DFT results

At the optB88-vdW level, spinel CuRh2S4 shows a compressional wave velocity v_p of 5.32 km s⁻¹, a transverse elastic wave velocity of 2.46 km s⁻¹ and a Debye temperature T_D of 319 K.
As measured, TiCr2 (P63/mmc) has a volume of 14.05 Å³/atom (diffraction). According to r2SCAN, C14 TiCr2 (P63/mmc) has a volume per atom of 13.2 Å³ per atom.
Measurements on Bi (R-3m) find a bulk modulus of 31.6 GPa. At the r2SCAN, Reuss's bound, as under hydrostatic pressure level, Bi-I shows a bulk elastic modulus of 25 GPa.
At the r2SCAN+U+rVV10 level, molybdenum fluoride (MoF5) (C2/m) shows a site-resolved spin magnetic moment of Mo of 0.49 μB.
Experiment gives NaSi3BO8 (P-1) a bulk modulus of 69 GPa (reedmergnerite, single crystal, high-pressure X-ray diffraction). At the r2SCAN level, reedmergnerite (NaSi3BO8) shows a bulk elastic modulus of 76 GPa.
At the AM05 level, apatite Ca5(PO4)3F shows a calculated band gap E_g of 5.74 eV.
Measurements on Ga4SnSe7 (Pc) find a = 7.577, b = 6.666, c = 13.023 Å (293 K, X-ray diffraction, on the paper's own axes). According to B3LYP, gallium tin selenide (Ga4SnSe7) (Pc) has a unit cell dimension a of 7.837 Å, a cell parameter along the b axis of 6.922 Å, a unit-cell edge length c of 13.515 Å and a unit cell parameter beta of 105.64 °.
In experiments on In2BP3O12 (P63/m), a = 8.17, c = 7.737 Å (293 K, diffraction). According to revTPSS, In2BP3O12 (P63/m) has a unit cell dimension a of 8.267 Å and a unit-cell edge length c of 7.857 Å.